Simulation summary

Within r2SCAN, monoclinic Zn2Pt3O8 (space group C2/m) (temperature: 300) is found to have a directionally averaged lattice thermal conductivity κ_l at 300 K for a monoisotopic composition (Peierls–Boltzmann equation, r2SCAN) of 32.71 W/mK, a proportion of heat-carrying phonon scattering due to four-phonon interactions in an r2SCAN BTE calculation at 300 K of 6.2 % and a r2SCAN BTE mean free path Λ_50 at 50% thermal conductivity accumulation at 300 K of 202.4 nm. Within r2SCAN, beta-Al2TiO5 (space group Cmcm) (temperature: 300, carriers: holes, doping: 19) is found to have an AMSET hole mobility along the second-best axis at 300 K of 50 cm2/V·s, a ratio of POP to total scattering rate for holes in the pristine crystal at T = 300 K of 97 %, a polar optical phonon scattering rate of holes in the pure crystal at 300 K of 26.7 per ps, a hole mobility at p = 10¹⁹ cm⁻³ and 300 K (AMSET) of 35 cm2/V·s, a p-type conductivity at p = 10¹⁹ cm⁻³ and 300 K (AMSET) of 55 S/cm and a maximum p-type power factor along the best axis at 300 K from AMSET of 9.9 μW/(cm K²). Within r2SCAN, rhombohedral Ta3C2N (space group R-3m) is found to have a V/N of 10.9 Å^3/atom. Within MS2, rhombohedral AgTaO3 (space group R-3c) is found to have a V/N of 12.0 Å^3/atom. Experimentally, AgTaO3 (R3c) has a volume of 12.10 Å³/atom (diffraction). A (0001) slab of trigonal BiGe2O6 (space group P-31m) was studied in r2SCAN+rVV10, where its E_surf equals 1.34 J/m^2. LiLuTi2O6 (space group Pmc21) (wavelength: 589) was studied in HSE06, where its HSE06 refractive index at 589 nm equals 2.17 and its birefringence at 589 nm from the HSE06 band structure equals 0.076. Na3Mo4O12 (space group Im-3) was studied in r2SCAN, where its shear modulus G equals 102 GPa and its E equals 250 GPa. Within r2SCAN, rhombohedral SrCuZn2 (space group R-3m) is found to have an electrical resistivity at 300 K of 17.6 micro-ohm cm. monoclinic MgGa2Si2As4 (space group C2/m) (temperature: 300) was studied in r2SCAN+rVV10, where its c-axis lattice thermal conductivity at 300 K from the Boltzmann transport equation with r2SCAN equals 6.84 W/mK. A (01-15) slab of rhombohedral Si3Te2O12 (space group R-3) was studied in r2SCAN (remark: may be polar), where its E_surf equals 1.39 J/m^2. SiSeS (space group Pmmn) was studied in r2SCAN+rVV10, where its shear modulus G equals 19 GPa and its E equals 49 GPa. Within a thermal average over PBEsol's bands (fitted to HSE06's), MoS2 (space group P63/mmc) is found to have a conductivity effective mass of holes from the HSE06 band structure of 0.649 mₑ. Within r2SCAN, monoclinic Pd3TiO8 (space group Pm) is found to have an enthalpy of formation of -1.14 eV/atom. rhombohedral Zr7I6Br8 (space group R3) was studied in r2SCAN, where its shear modulus G equals 13 GPa and its E equals 32 GPa. Within r2SCAN+rVV10, rhombohedral ZnSi2Te (space group R3m) is found to have a net magnetization of 0.00 Bohr magnetons per atom. The (001) surface of KBa3Ti2Nb2O12 (space group P-4m2) was studied in r2SCAN, where its E_surf equals 1.02 J/m^2.